Calculated properties

Compound	Symmetry	System	lab value	Functional	Remark	Result
Zn2SeTe	P3m1	-	-	Stillinger-Weber (force field)	-	VRH shear modulus G 32.72 GPa; VRH-averaged elastic modulus E 86.15 GPa; ΔE relative to P-4m2 7.89 meV per atom; VRH Poisson's ratio 0.316; vL (polycrystal) 4.722 km/s; polycrystalline transverse sound velocity 2.448 km/s
Si3GeSn2	Imm2	-	-	PBEsol	-	atomic volume 24.8 Å^3/atom
monoclinic As2 Mn1 Ni1 S6	C2, #5	-	-	LDA	doubtful: it includes the strain energy of another functional's geometry	formation enthalpy -0.31 eV atom⁻¹
Ba2TiSnO6	Pmm2	+1.6% uniaxial strain along [001]	-	PBE	-	calculated minimum direct band gap 2.171 eV
cubic Ru3 Sb1	Pm-3m, #221	cell parameters taken from Ni3Sb	-	PBEsol	doubtful	average vF 3.244 10⁵ m/s
orthorhombic Ni1 Pt1 W2	Pmmm, #47	(001) biaxial strain, ε = +1.5%	-	PET-OMat-S (machine-learned potential)	-	atomic volume 14.9 Å^3/atom
tetragonal Cd1 Se5 Zn4	I-4m2, #119	(001) biaxial strain, ε = +2.4%	-	PET-MAD-S 1.6 (machine-learned potential)	-	energy difference ΔE with respect to the unstrained lattice 5.837 meV per atom; avg. in-plane stress (+ = tension) 1.605 GPa
Ge1 Se2 Sn1	-	ultrathin sheet, +4% equibiaxial in-plane strain	-	revTPSS	doubtful	VBM depth below vacuum 5.08 eV
trigonal Cd3 S1 Se2	P3m1, #156	-	-	PBEsol	-	atomic volume 26.8 Å^3/atom
tetragonal Co1 Mn3	P4/mmm, #123	-	-	PBE	doubtful	a-axis lattice constant 4.053 Å; c-axis lattice parameter 2.848 Å; density 7.943 g/cm3; mean distance to the closest neighbouring atom 2.477 Å; shortest Mn–neighbor distance in the first coordination shell 2.477 Å; maximum distance from Mn to its first-shell neighbors 2.477 Å
hexagonal C1 Cr2 N1	P-6m2, #187	[0001] axis strained uniaxially by -1.5%	-	SevenNet-l3i5 (machine-learned potential)	-	atomic volume 8.4 Å^3/atom
trigonal La2 O9 Ti3 Y1	P-3m1, #164	-	-	PBE	-	a-axis lattice constant 5.568 Å; c-axis lattice parameter 6.798 Å; density 5.953 g/cm3; mean distance to the closest neighbouring atom 2.118 Å; shortest Ti–neighbor distance in the first coordination shell 1.964 Å; maximum distance from Ti to its first-shell neighbors 1.969 Å
rhombohedral Mo2 Ni9 Ti1	R3m, #160	[0001] axis strained uniaxially by -0.5%	-	PBEsol	-	a-axis lattice constant 5.022 Å; c-axis lattice parameter 18.78 Å; density 9.327 g/cm3; mean distance to the closest neighbouring atom 2.489 Å; shortest Ni–neighbor distance in the first coordination shell 2.455 Å; maximum distance from Ni to its first-shell neighbors 2.622 Å
monoclinic Mn1 O6 Se2	P2_1/c, #14	-	a = 5.061, b = 6.66 Å (single crystal, single-crystal X-ray diffraction, on the paper's own axes)	r2SCAN	-	a-axis lattice constant 5.075 Å; unit-cell edge length b 6.776 Å; c-axis lattice parameter 8.808 Å; density 4.098 g/cm3; mean distance to the closest neighbouring atom 1.742 Å; conventional unit cell angle β 124.3 °
hexagonal Mo1 S1 Se1	P-6m2, #187	[0001] axis strained uniaxially by -1%	-	PBE+D3(BJ)	-	atomic volume 18.2 Å^3/atom
tetragonal Al6 Nb1 W1	P4/mmm, #123	at p = 4 GPa	-	r2SCAN	without LO-TO splitting	highest-frequency Γ mode without LO–TO splitting 395 1/cm
Ca2RuO4	Cmce	+2% biaxial strain in the (001) plane	-	PET-OMat-S (machine-learned potential)	-	energy difference ΔE with respect to the unstrained lattice 5.849 meV per atom; avg. in-plane stress (+ = tension) 3.618 GPa
tetragonal N8 Si5 Zr1	I-4, #82	-	-	PET-OMat-S (machine-learned potential)	-	elastic stiffness coefficient c44 129.2 GPa; VRH Poisson's ratio 0.339; vL (polycrystal) 9.218 km/s; polycrystalline transverse sound velocity 4.545 km/s; Debye temperature from elastic constants 688.5 K
monoclinic C1 Ge1 Sn6	Cm, #8	-	-	LAK	doubtful: it includes the strain energy of another functional's geometry	formation enthalpy 0.47 eV atom⁻¹
monoclinic Cd1 Mn1 S2	Cm, #8	cell parameters taken from CdZnS2	-	vdW-DF-cx	-	net magnetic moment μ 1.25 Bohr magnetons per atom
B2 ScAg	-	-	volume = 19.86 Å³/atom (diffraction)	PW91	-	atomic volume 20.2 Å^3/atom
trigonal Al3 Ga1 N4	P3m1, #156	-	-	LDA	-	atomic volume 10.4 Å^3/atom
tetragonal Cr2 N2 Nb1 Ta1	P4mm, #99	cell parameters taken from NbWCr2N2	-	PBE	-	calculated energy gap 0.00 eV
monoclinic As1 Ga3 In1 P3	Cm, #8	-	-	HSE06@PBE	-	calculated minimum direct band gap 1.462 eV